We ran LDA on trigonal SrMn2P2 in P-3m1, no. 164 (remark: doubtful) and found that its volume per atom is 16.8 Å3/atom.
When trigonal In3GaNAs3 in P3m1, no. 156 is calculated with PBEsol, the volume per atom is 23.3 Å3/atom.
When monoclinic ZnSn2C3N6 in C2/m, no. 12 (pressurized to 16 GPa) is calculated with r2SCAN, the volume per atom is 11.7 Å3/atom.
We ran LDA on rhombohedral BaSr2In3Sn3H3 in R3, no. 146 and found that its volume per atom is 23.4 Å3/atom.
When tetragonal MnCd3Se4 in P-42m, no. 111 is calculated with HSE06, the volume per atom is 28.2 Å3/atom.
When orthorhombic VRuPtAu in Pmmm, no. 47 is calculated with SevenNet-l3i5 (machine-learned potential), the volume per atom is 15.0 Å3/atom.
We ran PBEsol on rhombohedral AgAlTe2 in R-3m, no. 166 and found that its volume per atom is 29.2 Å3/atom. Experimentally, AgAlTe2 (I-42d) has a volume of 29.31 Å³/atom (diffraction).
When tetragonal Hf2TiSb in P4/mmm, no. 123 is calculated with rVV10, the volume per atom is 21.1 Å3/atom.
When cubic Ti7InN2 in Fm-3m, no. 225 is calculated with r2SCAN, the volume per atom is 14.5 Å3/atom.
When rhombohedral ordered ZnS0.375Se0.625 in R3m, no. 160 is calculated with HSEsol, the volume per atom is 21.2 Å3/atom.
We ran PBEsol on In5N2AsSb2 in R3m and found that its volume per atom is 24.7 Å3/atom.
When cubic InSe in F-43m, no. 216 is calculated with r2SCAN+D4, the volume per atom is 34.1 Å3/atom.
When monoclinic La3YSe8 in Cm, no. 8 is calculated with PBEsol, the volume per atom is 27.7 Å3/atom.
We ran HSE06 on tetragonal MgNi2AuN in P4/mmm, no. 123 and found that its volume per atom is 12.0 Å3/atom.
When monoclinic Ni5PtCu4Ga2 in C2/m, no. 12 is calculated with BEEF-vdW, the volume per atom is 12.4 Å3/atom.
We ran PBEsol on ZrTiFe4 in F-43m (remark: doubtful) and found that its volume per atom is 13.1 Å3/atom.
We ran SevenNet-l3i5 (machine-learned potential) on monoclinic CsRbK2I4 in P2/m, no. 10 and found that its volume per atom is 51.3 Å3/atom.
When orthorhombic TiTaAl2 in Cmmm, no. 65 is calculated with MS1, the volume per atom is 16.3 Å3/atom.
When rhombohedral Pb3Zn2Se5 in R3m, no. 160 ((0001)-plane biaxial strain: -1%) is calculated with rVV10, the volume per atom is 28.3 Å3/atom.
When TaPd2 in Immm (-1.5% biaxial strain in the (100) plane) is calculated with SCAN+rVV10, the volume per atom is 15.1 Å3/atom. Experimentally, unstrained TaPd2 (Immm) has a volume of 15.36 Å³/atom (diffraction).
We ran MS0 on KLiBe2P2 in P-3m1 and found that its volume per atom is 17.1 Å3/atom.
When rhombohedral NiAl4 in R-3m, no. 166 is calculated with r2SCAN+SOC, the volume per atom is 14.5 Å3/atom.
We ran r2SCAN on orthorhombic Li2Ga in Cmcm, no. 63 (uniaxial strain ε = +1% along [010]) and found that its volume per atom is 15.3 Å3/atom. Measurements on unstrained Li2Ga (Cmcm) find a volume of 15.83 Å³/atom (diffraction).
When Sc6Co3In2Ga in Cmmm is calculated with r2SCAN (remark: doubtful), the volume per atom is 18.5 Å3/atom.
When orthorhombic ScCN2F in Cmcm, no. 63 is calculated with PBEsol, the volume per atom is 10.3 Å3/atom.
We ran PBEsol on cubic MgRhAgGa in F-43m, no. 216 and found that its volume per atom is 15.0 Å3/atom.
When tetragonal ordered W0.5Mo0.5Si2 in P4/nmm, no. 129 is calculated with r2SCAN-L, the volume per atom is 13.5 Å3/atom.
We ran vdW-DF-cx on Pb4CdS3Se2 in I4mm and found that its volume per atom is 26.3 Å3/atom.
We ran PBEsol on cubic antiperovskite Sr3SnO and found that its volume per atom is 26.5 Å3/atom.
When cubic Mg6GeO8 in Fm-3m, no. 225 is calculated with TPSS, the volume per atom is 10.0 Å3/atom.
We ran MACE-MPA-0 (machine-learned potential) on CaSb2ZrO6 in R3 and found that its volume per atom is 17.2 Å3/atom.
When hexagonal NbTaRuC in P-6m2, no. 187 is calculated with r2SCAN, the volume per atom is 13.8 Å3/atom.